La₃Pd₄Zn₄ in Immm | PBEsol | volume 19.8 Å3/atom
EuAgAl3 in I4mm | PBEsol+U | volume 20.8 Å3/atom
SrTi₃O₇ in P2₁/m, -1% uniaxial deformation along [100] | PBEsol | electron band mass 1.64 mₑ
cadmium oxide (CdO) in Fm3̄m | r²SCAN | volume 13.0 Å3/atom [experimental value: volume = 12.94 Å³/atom (diffraction)]
TeAsCl in C2/m | r2SCAN+D3(BJ) | calculated bandgap energy 0.28 eV
MgBeZn₂Te₄ in P3m1 | r²SCAN | electron band mass 0.17 mₑ
Si₂C₃ in R3m, pressure: 6 GPa | GFN1-xTB (tight binding) (remark: doubtful: it relaxed to a cell whose proportions differ from the given one's by over 8%) | volume 10.0 Å3/atom
Mn₆N in P3̄1m | r²SCAN | DOS within ~0.2 eV of EF 0.988 states/eV per atom
C₁₄H₄Br₆N₄ in P1̄ | DD-RSH-CAM | calculated bandgap energy 4.33 eV
Ga₃B₃As₄Sb₂ in P3m1 | HSE06 | volume 19.6 Å3/atom
PuCo₃ in R3̄m, +0.5% (0001) biaxial strain | PBEsol (remark: doubtful) | volume 13.4 Å3/atom
Pt₄CoCuAl₆ in I4/mmm, -1% (001) biaxial strain | r²SCAN | volume 13.6 Å3/atom
NbSeTe, two-dimensional crystal | LDA (remark: doubtful) | electron work function 5.33 eV
rutile VO2 in P42/mnm, -1.2% uniaxial strain along [110] | HSE06 | net magnetization 0.33 μB/atom
Pb₄As₂O in I4mm, in the unit cell of Ba₄As₂O | GW (G0W0 from r2SCAN) | calculated direct band gap 0.469 eV
Sc₄PtInAlGa in R3m | PBEsol | DOS within ~0.2 eV of EF 0.582 states/eV per atom
YInCu₂Te₄ in P2/m | PET-OMat-S (machine-learned potential) | volume 28.4 Å3/atom
UCo₄Sn in F4̄3m | PET-OMat-S (machine-learned potential) | volume 14.1 Å3/atom
Al₃GaBP₅ in Cm | r²SCAN | calculated direct band gap 1.383 eV
PdPtSi₂ in P4mm | MACE-MPA-0 (machine-learned potential) | Hill shear modulus 67.05 GPa | polycrystalline Young's modulus (Hill) 178.5 GPa | elastic stiffness constant C11 215.9 GPa | elastic stiffness constant C12 146.2 GPa | elastic stiffness constant C13 129.3 GPa | elastic stiffness constant C33 381.8 GPa
Li3AgSc4Se8 in P-3m1, on the lattice of Li3AgLu4Se8 | AM05 | calculated direct band gap 0.938 eV
CaAg2PbSSe3 in P1 | MACE-MPA-0 (machine-learned potential) | Hill shear modulus 10.69 GPa | polycrystalline Young's modulus (Hill) 29.07 GPa | νH 0.360 | longitudinal sound speed in the polycrystalline material 2.920 km s⁻¹ | transverse sound velocity vt of the polycrystalline aggregate 1.366 km s⁻¹ | elastic Debye temperature θD 153.5 K
Cu2Ni in Cmcm | PBEsol | DOS within ~0.2 eV of EF 0.537 states/eV per atom | Hill shear modulus 73.22 GPa | polycrystalline Young's modulus (Hill) 194.6 GPa | νH 0.329 | longitudinal sound speed in the polycrystalline material 5.528 km s⁻¹ | transverse sound velocity vt of the polycrystalline aggregate 2.790 km s⁻¹
strontium nitride hydride (Sr₂NH) in Fd3̄m, in the unit cell of Sr₂NF | HSE06 | calculated bandgap energy 2.56 eV
CoAuCuBi₃ in P3̄m1, -1.6% (112̄0) biaxial strain | MACE-MPA-0 (machine-learned potential) | strain energy per atom 3.587 meV atom⁻¹ | ⟨σ∥⟩ (tension positive) -1.632 GPa
PtTa₂S₂Se₄ in P3m1 | rev-vdW-DF2 | volume 21.6 Å3/atom
In₃Al₅PAs₇ in Pm | rSCAN | electron band mass 0.12 mₑ
Co2B in I4/mcm, +0.5% uniaxial strain along [110] | PET-OMat-S (machine-learned potential) | volume 8.7 Å3/atom [experimental value: unstrained Co2B (I4/mcm): volume = 8.85 Å³/atom (diffraction)]
NbRh₈ in I4/mmm | LDA | calculated bandgap energy 0.00 eV
UAsTe in P4/nmm | MVS | DOS within ~0.2 eV of EF 0.884 states/eV per atom | degree of spin polarisation around EF 80.47 % | maximum site-projected spin moment 2.319 μB [experimental value: UAsTe (I4/mmm): ordered moment = 1.59 μB (for U, 4.2 K, neutron powder diffraction)]
Sr₂Ti₂Sb₂OF₂ in I4/mmm, +1% (001) biaxial strain | r²SCAN | volume 19.9 Å3/atom
hcp Ar in P63/mmc | rVV10 (remark: doubtful) | harmonic mean of the directional hole effective masses 2.534 mₑ